CsAgSe4 in P212121 was studied in r2SCAN+rVV10, where its V/N equals 30.0 Å^3/atom. When it is measured, the volume is 30.79 Å³/atom (diffraction).

orthorhombic CaVO3 in #62 was studied in r2SCAN+U, where its V/N equals 10.8 Å^3/atom.

the Hf-Mo-Ir compound Hf4MoIr3 in #139 was studied in r²SCAN, where its net spin moment equals 0.00 μB per atom.

Li replacing Zn in CdZn4Te4Se in #44 was studied in derived from HSE06 and from a hydrogen-like model (on r2SCAN+rVV10's band mass), where its energy distance of the dopant acceptor level from the valence or conduction band edge, whichever is closer equals 0.04 eV.

The (100) surface plane of Nb-Pt compound NbPt in #51 was studied in r²SCAN, where its surface energy σ equals 2.29 J/m^2.

Within HSE06 with spin-orbit coupling, Ag2GeTe2Se in #36 is found to have a difference between the direct and fundamental band gaps (HSE06+SOC) of 0.02 eV and an Eg(HSE06) − Eg(HSE06+SOC) of 0.07 eV.

Within HSE, AgCr3O8 (silver chromium oxide) in #12 is found to have a calculated lowest direct bandgap of 2.89 eV, a density of 3.86 g cm⁻³ and a signed distance to the hull of all other phases (positive above) of 52 meV atom⁻¹.

Within r²SCAN, the Mn-Fe compound MnFe2 in #63 is found to have an enthalpy of formation of 0.10 eV per atom.

Ag8Cd4MnSn3Se12S4 in Cm was studied in r2SCAN+rVV10, where its bulk modulus equals 54 GPa.

The (10-2) surface plane of BaIn2P2 (barium indium phosphide) in #11 was studied in r2SCAN+rVV10, where its surface energy σ equals 0.75 J/m^2.

Cs2AgNbS4 (cesium silver niobium sulfide) in #70 was studied in r²SCAN, where its ε∞ (r2SCAN) equals 3.76.

Within r2SCAN+rVV10, PdSbTe in #198 is found to have a specific surface energy of the easiest face in its most favourable termination of 0.57 J/m^2 and a work function of the most stable termination of the lowest-energy surface of 4.69 eV.

Within r²SCAN, GaAlN2 (gallium aluminum nitride) in #33 is found to have a bulk modulus of 204 GPa.

Within the study of a defect (r2SCAN+rVV10, against HSE06's band edges, with one trapped carrier's self-interaction removed), Si on As's site in Ga3AsTe2Se in Cm is found to have a formation energy of the defect with the Fermi level at mid-gap, under growth conditions that favour it of 0.80 eV.

the Cs-In-Bi compound Cs4InBi3 in #14 (spin-unpolarized) was studied in r2SCAN+rVV10, where its V/N equals 44.5 Å^3/atom.

Within r2SCAN+U ΔSCF, scaled to measurement, Rb2SrBr4 (rubidium strontium bromide) in #55 is found to have a predicted lowest Ce³⁺ 4f → 5d excitation energy of 3.51 eV.